As measured, unstrained SiC (3-layer polytype, F-43m) has a highest zone-centre phonon of 795 cm⁻¹ (Raman). 8H-SiC (uniaxial [1-100] strain of +1.5%) was studied in GGA-PBEsol (remark: without LO-TO splitting), where its ω_max(Γ) equals 937 cm⁻¹.
Within r²SCAN, AuAg4Sn (C2/m) (remark: without LO-TO splitting) is found to have an ω_max(Γ) of 144 cm⁻¹.
RhAl7 (P4/mmm) was studied in LDA+SOC, where its calculated E_gap equals 0.00 eV.
Within vdW-DF, MoKCl6 (R-3) is found to have a DOS within ~0.2 eV of EF of 0.743 states/eV per atom, a near-EF spin polarization of 99.94 % and a largest single-site spin moment (m_max) of 0.902 μB.
Within GGA-PBEsol, ordered In0.5Al0.5Sb (P3m1) is found to have an enthalpy of formation of -0.07 eV atom⁻¹.
Within HSE, InBiPb2S5 (Cmc2_1) is found to have a calculated E_gap of 2.06 eV.
B19 PtV (uniaxial [001] strain of +3%) was studied in HSE (remark: without LO-TO splitting), where its ω_max(Γ) equals 234 cm⁻¹.
ZrBe2 (P6/mmm) was studied in HSE, where its atomic volume equals 13.5 Å³ per atom.
Al2Ru7 (P-3m1) (in the Fe7Al2 lattice) was studied in DFT-LDA, where its calculated E_gap equals 0.00 eV.
Within PET-MAD-S 1.6 (machine-learned potential), AgTiHf2 (P4/mmm) is found to have an atomic volume of 19.7 Å³ per atom.
Within HISS, Sn4InSr (C2/m) is found to have a calculated E_gap of 0.00 eV.
Ba4Cd2BiAsSb2 (Pm) was studied in r²SCAN (remark: without LO-TO splitting), where its ω_max(Γ) equals 162 cm⁻¹.
Within GGA-PBEsol, WSnBaO6 (P312) is found to have a me* of 0.64 m0.
When PtMo3 (Pm-3n) is measured, the volume is 15.50 Å³/atom (diffraction). Within HSEsol, PtMo3 (P2/m) is found to have an atomic volume of 15.0 Å³ per atom.
Cd4HgSe5 (I-4) was studied in GGA-PBEsol, where its bulk modulus B equals 52 GPa.
SnIrHf (F-43m) was studied in vdW-DF3-opt1, where its atomic volume equals 20.9 Å³ per atom.
Within MS0, As2Se5 (Fdd2) is found to have a calculated E_gap of 2.30 eV.
Within SevenNet-0+D3(BJ) (machine-learned potential), TlCaO6I (P312) is found to have an atomic volume of 14.2 Å³ per atom.
Si5GeS12 (C2) was studied in GGA-PBEsol, where its total (electronic + ionic) dielectric constant equals 6.5.
Within HSE, Zn2CdMgO4 (R3m) is found to have a calculated minimum vertical band gap of 2.004 eV and a harmonic mean of the directional hole effective masses of 1.035 m0.
Within GGA-PBEsol, Al3Ga2P4As (Imm2) (at 8 GPa) is found to have an atomic volume of 19.2 Å³ per atom.
Ga4N3Sb (Pm) was studied in HSE, where its atomic volume equals 16.1 Å³ per atom.
C3IN (P2_1/m) was studied in rVV10, where its calculated E_gap equals 2.82 eV.
Na2PdClBr3 (Amm2) was studied in BLYP, where its enthalpy of formation equals -1.26 eV atom⁻¹.
Within optB86b-vdW, In2ZnHfLi2 (I4mm) (remark: doubtful: it includes the strain energy of another functional's geometry) is found to have a formation energy referenced to the P4/mmm phases of Li2HfZn3 and Li2HfIn3 of -3.267 meV/atom.
MgSeO4 (I-4) was studied in MACE-MPA-0+D3(BJ) (machine-learned potential), where its bulk modulus B equals 10 GPa.
Within PET-OMat-S (machine-learned potential), AlCo2La2Si (P4mm) is found to have a lowest optical-branch frequency at the BZ center (negative for an imaginary mode) of 85.45 cm⁻¹.
Within HSEsol, Li4RaSb2 (R-3m) (-0.5% biaxial strain in the (0001) plane) (remark: without LO-TO splitting) is found to have an ω_max(Γ) of 376 cm⁻¹.
Within r²SCAN, Sc2ZrN2 (Immm) is found to have a calculated E_gap of 0.00 eV.
Within EAM (force field), PtTi2W (P4/mmm) is found to have a G_VRH of 62.94 GPa, a VRH-averaged elastic modulus E of 170.7 GPa, a C11 of 320.3 GPa, a C12 of 109.0 GPa, a C13 of 168.7 GPa and a C33 of 241.2 GPa.
Al4NP3 (Amm2) (-0.75% biaxial strain in the (001) plane) was studied in PET-OMAD-S (machine-learned potential), where its atomic volume equals 17.4 Å³ per atom.
ordered Zr0.75Hf0.25Al2 (P3m1) was studied in BEEF-vdW, where its atomic volume equals 17.6 Å³ per atom.